Simulation summary

We ran r2SCAN+SOC on tetragonal LaNi2P2 in I4/mmm, no. 139 and found that its mean atomic volume is 15.4 Å^3/atom. Measurements on LaNi2P2 (I4/mmm) find a volume of 15.47 Å³/atom (diffraction).
When HfAu2Zn in P4/mmm is calculated with DFT-PBEsol (remark: doubtful), the intraband plasma energy for polarisation parallel to the c axis is 5.382 eV.
When monoclinic Ba2Ta2O7 in C2/m, no. 12 is calculated with DFT-PBEsol (remark: doubtful), the direction-averaged hole mass mh (harmonic mean) is 1.645 m₀.
We ran DFT-PBEsol on Ge3Si2 in I41/amd and found that its lowest ω_opt(Γ) (< 0 if imaginary) is 64.54 cm-1.
When Mg2In2O5 in R3m is calculated with DFT-r2SCAN (remark: doubtful), the direction-averaged hole mass mh (harmonic mean) is 3.354 m₀.
We ran DFT-HSE06 on orthorhombic GeSiO4 in Cmmm, no. 65 (at a pressure of 4 GPa) and found that its theoretical electronic band gap is 5.47 eV.
We ran PET-OMat-S (machine-learned potential) on trigonal Zn2STe in P3m1, no. 156 and found that its lowest ω_opt(Γ) (< 0 if imaginary) is 27.82 cm-1.
We ran DFT-HSE06 on monoclinic K2NaInI4 in P2/m, no. 10 (-0.75% uniaxial strain parallel to [010]) and found that its theoretical direct gap Eg,dir is 3.593 eV.
We ran r2SCAN+rVV10 on orthorhombic Ru3CuAl4 in Pmmm, no. 47 (remark: doubtful: it includes the strain energy of another functional's geometry) and found that its ΔHf is -0.69 eV/atom.
We ran DFT-r2SCAN on VRhSb in F-43m (at 5 GPa) and found that its lowest ω_opt(Γ) (< 0 if imaginary) is 212.2 cm-1.
When MgAg2GeSSe3 in Cm is calculated with DFT-PBEsol, the bulk modulus K is 56 GPa.
When tetragonal Y2HfO3 in I4/mmm, no. 139 is calculated with revTPSS, the mean atomic volume is 13.1 Å^3/atom.
When trigonal Cd4Se3Te in P3m1, no. 156 is calculated with DFT-PBEsol, the mean atomic volume is 29.6 Å^3/atom.
We ran DFT-PBEsol on Ti2CrN in P-3m1 (on the lattice of Hf2CrN) and found that its average nearest-neighbor distance is 2.340 angstrom and its average Ti-site bond length (3 nearest neighbors) is 2.142 angstrom.
We ran DFT-PBEsol on tetragonal HfZr2Ru3 in P4/mmm, no. 123 and found that its bulk resistivity at room temperature is 6.5 μΩ·cm.
When tetragonal CdZn2STe2 in I-4m2, no. 119 (+3% uniaxial strain parallel to [001]) is calculated with MACE-MPA-0 (machine-learned potential), the E_strain is 2.540 meV per atom and the longitudinal stress in uniaxial tension (+) or compression (−) is 1.000 GPa.
We ran DFT-r2SCAN on tetragonal La2Rh2AlSi in P4mm, no. 99 (with the lattice vectors of La2Co2AlSi) and found that its average nearest-neighbor distance is 2.630 angstrom and its average Rh-site bond length (4 nearest neighbors) is 2.417 angstrom.
We ran PBEsol+DMFT on tetragonal PdNi4Zn5 in P4/mmm, no. 123 and found that its largest lasting magnetic moment of any d shell in the paramagnetic regime is 0.058 μ_B, its largest instantaneous d-shell moment m_inst is 0.898 μ_B and its ratio of the quasiparticle effective mass to the band mass is 1.232.
We ran r2SCAN+D3(BJ)+SOC on Hg2ZnSeTe2 in Imm2 and found that its ΔHf is -0.34 eV/atom.
When tetragonal FrTl2NbS4 in I-42m, no. 121 is calculated with DFT-PBEsol, the lowest ω_opt(Γ) (< 0 if imaginary) is 24.20 cm-1, the ⟨ε∞⟩ is 5.828, the direction-averaged n(0) is 2.414 and the double refraction (ne − no) is -0.389.
When orthorhombic bismuth trioxide (Bi2O3) in Fdd2, no. 43 is calculated with DFT-PBEsol, the mean atomic volume is 23.7 Å^3/atom. Experimentally, Bi2O3 (P-421c) has a volume of 16.91 Å³/atom (diffraction).
When monoclinic Cu2HgGeS2Se2 in C2, no. 5 is calculated with DFT-HSE06, the mean atomic volume is 21.8 Å^3/atom.
We ran DFT-HSE06 on chalcopyrite magnesium germanium arsenide and found that its mean atomic volume is 24.7 Å^3/atom.
When SrCO3 in C2/m is calculated with DFT-PBEsol, the mean atomic volume is 13.3 Å^3/atom. Experimentally, SrCO3 (Pnma) has a volume of 12.76 Å³/atom (diffraction).